DFT results

Y<sub>2</sub>ScAlO<sub>6</sub> [No. 187] (at 6 GPa) was studied in PET-OMAD-S (machine-learned potential), where its average volume per atom equals 12 Å3/atom.

WSiC2 [P63mc] (-3% uniaxial strain along [0001]) was studied in PBE, where its average volume per atom equals 12 Å3/atom.

La2PbS4 [I-42d] was studied in PET-OMAD-S (machine-learned potential), where its average volume per atom equals 24 Å3/atom.

Within PBE, BaSrTi<sub>2</sub>O<sub>6</sub> [No. 123] (-0.75% uniaxial strain along [001]) is found to have an average volume per atom of 13 Å3/atom.

Within PBEsol, Sr2LaNbO6 [Pmm2] (+3% biaxial strain in the (001) plane) is found to have an average volume per atom of 17 Å3/atom.

Within SevenNet-l3i5 (machine-learned potential), ordered Hf<sub>0.5</sub>Ti<sub>0.5</sub>O<sub>2</sub> [No. 115] is found to have an average volume per atom of 11 Å3/atom.

ordered SnSe<sub>0.5</sub>Te<sub>0.5</sub> [No. 166] was studied in PBE, where its average volume per atom equals 31 Å3/atom.

Within PBEsol, YScInN<sub>3</sub> [No. 12] is found to have an average volume per atom of 13 Å3/atom.

Within r2SCAN, tetragonal rutile SnO<sub>2</sub> (-2% biaxial strain in the (110) plane) is found to have an average volume per atom of 12 Å3/atom. Measurements on unstrained SnO2 (P42/mnm) find a volume of 11.92 Å³/atom (diffraction).

SrNi<sub>5</sub>In [No. 62] was studied in PBE, where its average volume per atom equals 15 Å3/atom.

Within PBE, ScAuSi [No. 187] is found to have an average volume per atom of 18 Å3/atom. Experimentally, it has a volume of 17.42 Å³/atom (diffraction).

Within PET-OMat-S (machine-learned potential), Pt3Fe [P4/mmm] (-0.8% uniaxial strain along [100]) is found to have an average volume per atom of 15 Å3/atom. As measured, unstrained Pt3Fe (Pm-3m) has a volume of 14.42 Å³/atom (diffraction).

Within r2SCAN+D4, spinel CdIn2O4 [Fd-3m] is found to have an average volume per atom of 14 Å3/atom. In experiments on CdIn2O4 (Fd-3m), the volume is 13.75 Å³/atom (diffraction).

Within LAK, MgHgSeTe [No. 160] is found to have an average volume per atom of 33 Å3/atom.

GeBiGaTe<sub>4</sub> [No. 119] was studied in WC, where its average volume per atom equals 30 Å3/atom.

Within PET-OMAD-S+D3(BJ) (machine-learned potential), BaS<sub>2</sub> [No. 15] (+2% biaxial strain in the (001) plane) is found to have an average volume per atom of 28 Å3/atom. Experimentally, unstrained BaS2 (C2/c) has a volume of 29.04 Å³/atom (diffraction).